Computed values

[PET-MAD-S 1.6 (machine-learned potential)] trigonal ordered Cd0.5Zn0.5Te [P3m1]: ΔE_f = -0.56 eV/atom
[SCAN] monoclinic ordered Zr0.25Ti0.75O2 [C2/m] (remark: doubtful: it includes the strain energy of another functional's geometry): ΔE_f = -3.46 eV/atom
[DFT (PBEsol)] triclinic AsHO5Zn2 [P-1]: ΔE_f = -1.38 eV/atom [experimental value: AsHO5Zn2 (Pnnm): formation enthalpy = -1402 kJ/mol (powder, 298.15 K, acid-solution calorimetry in 5 N HCl)]
[DFT (PBE)] C54 titanium disilicide (remark: doubtful: it includes the strain energy of another functional's geometry): ΔE_f = -0.54 eV/atom [experimental value: formation enthalpy = -42.9 kcal/mol (298 K)]